Simulation summary

Task: estimate the DFT (LDA) result for the (11$\bar{2}$0) face of Zr$_{2}$CS MAX phase (P6$_{3}$/mmc, #194) (film 8.5 angstroms in thickness).
Answer: calculated E$_{g}$ 0.00 eV
As measured, bulk Zr2CS (211 MAX phase, hexagonal, P63/mmc) has a band gap of 0 eV (metallic, no gap).

Q: What does HSE06@PBE give for an atomically thin sheet of beta-InSe (2-layer-thick film)?
A: The calculated E$_{g}$ is 1.62 eV.
When bulk InSe (P63/mmc) is measured, the band gap is 1.27 eV (300 K, optical absorption).

Q: What does rev-vdW-DF2 give for the (100) face of β-Cu$_{2}$BaS$_{2}$ (film 3.9 angstroms in thickness) (remark: doubtful: the gap is so narrow that the bands may be crossed or inverted)?
A: The calculated E$_{g}$ is 0.02 eV.
In experiments on bulk Cu2BaS2 (α, Pnma), the band gap is 2.3 eV.

Task: estimate the hybrid DFT (HSE06) result for cubic BaTiO3 (Pm-3m).
Answer: calculated E$_{g}$ 3.22 eV
Experiment gives it a band gap of 3.41 eV (thermal gap from high-temperature equilibrium conductivity (above 600 C), conductivity minimum vs PO2).

Task: estimate the hybrid DFT (HSE06) result for an atomically thin sheet of GaInSeTe (R3m, #160) (1-layer-thick film).
Answer: calculated E$_{g}$ 1.20 eV

Task: estimate the hybrid DFT (HSE06) result for the (110) surface of HgTe (F-43m) (14.1 Å film).
Answer: calculated E$_{g}$ 0.77 eV
As measured, bulk HgTe (F-43m) has a band gap of 0 eV (a semimetal, at an unstated temperature).

Q: What does PBEsol0 give for HfZr2TiO8 (Pmm2)?
A: The calculated E$_{g}$ is 4.49 eV.

Task: estimate the DFT (r2SCAN) result for the (110) face of GeCSi$_{4}$ (P$\bar{1}$, #2) (film 9.2 angstroms in thickness) (remark: doubtful: so small a gap may close between the k-points).
Answer: calculated E$_{g}$ 0.08 eV